* Ca2LaPt2PdGe3 in Amm2, on the lattice of Ca2LaPt2PdSn3: optPBE-vdW N(E) within ~0.2 eV of EF 0.591 states/eV per atom
* YSc2Sn4 in Immm: GGA-PBEsol lowest optical phonon frequency at Γ (imaginary shown as negative) 15.24 cm^-1
* UCa2As2O10 in No. 12: r2SCAN+D3(BJ) enthalpy of formation -2.48 eV atom⁻¹
* InCr6Si in No. 200, -2% (001) biaxial strain: GGA-PBEsol atomic volume 11.9 Å³ per atom
* antifluorite Mg2Ge in Fm-3m, +2% uniaxial strain along [001]: MN12-SX calculated E_gap 0.65 eV [observed: unstrained Mg2Ge (cubic, Fm-3m): band gap 0.55 eV]
* ScSi2 in No. 63: HSE06 hybrid DFT atomic volume 16.6 Å³ per atom [observed: ScSi2 (P6/mmm): volume 14.97 Å³/atom (diffraction)]
* GaHf2N in No. 166, -1.5% uniaxial deformation along [11-20]: PET-OMat-S (machine-learned potential) atomic volume 15.5 Å³ per atom
* Al2GaInAu4S8 in No. 38: GGA-PBEsol power reflection coefficient at 589 nm 27.02 %, n(589 nm) 3.075, imaginary part of the refractive index at 589 nm 0.498, n(193 nm) 2.204, imaginary part of the refractive index at 193 nm 1.761
* Zr2Co2Au in Immm: EAM (force field) (remark: doubtful: it relaxed to a cell whose proportions differ from the given one's by over 8%) atomic volume 17.1 Å³ per atom
* CuAgC4N6 in Amm2, -1% biaxial strain in the (001) plane: GGA-PBEsol (remark: doubtful) reciprocal of the direction-averaged inverse hole effective mass 2.955 m_0
* Sc4Ru3Pd in I4/mmm: revTPSS N(E) within ~0.4 eV of EF 0.580 states/eV per atom
* PbLa2SrO6 in No. 148: HSE06 hybrid DFT enthalpy of formation -2.61 eV atom⁻¹
* FeAgS2 in No. 194: HSE06 hybrid DFT magnetic moment 0.25 μB/atom
* Hg2MgS3 in No. 9, +1.2% uniaxial deformation along [010]: r2SCAN meta-GGA strain energy 0.517 meV per atom, σ_uniaxial (tensile > 0) 0.585 GPa
* Al5PSb4 in I-4, at 3 GPa: r2SCAN meta-GGA reciprocal of the direction-averaged inverse hole effective mass 0.275 m_0
* wurtzite InAs, +1.6% (10-10) biaxial strain: HSE06 hybrid DFT calculated E_gap 0.26 eV [observed: InAs (wurtzite, P63mc): band gap 0.44 eV (nanostructure, 300 K, polarized photocurrent spectroscopy)]
* Sr4O3 in No. 166, at p = 4 GPa: GGA-PBEsol calculated E_gap 0.00 eV
* AgBC4N4 in No. 215, uniaxial strain ∥ [001]: +1.6%, transverse dimensions constant: HSE06 hybrid DFT nearest-neighbor distance averaged over all atoms 1.310 Å, shortest C–neighbor distance in the first coordination shell 1.151 Å, longest C bond length in the first coordination shell 1.151 Å
* NiB2O4 in C2/c, spins up-up-down-down: GGA-PBEsol nearest-neighbor distance averaged over all atoms 1.546 Å
* Ge5Si4C in No. 44, +3% (001) biaxial strain: GFN1-xTB (tight binding) N(E) within ~0.2 eV of EF 0.062 states/eV per atom
* LiO in No. 64: GGA-PBEsol CBM effective mass 1.44 m_0
* TiPbO3 in No. 160, in the PbHfO3 lattice: GGA-PBEsol nearest-neighbor distance averaged over all atoms 1.972 Å, Ti-site bond length averaged over the 6 nearest neighbours 2.086 Å
* MgAlInPbO6 in R3: r2SCAN+rVV10 CBM effective mass 0.27 m_0
* HfCdMg3O6 in No. 160: GGA-PBEsol enthalpy of formation -2.32 eV atom⁻¹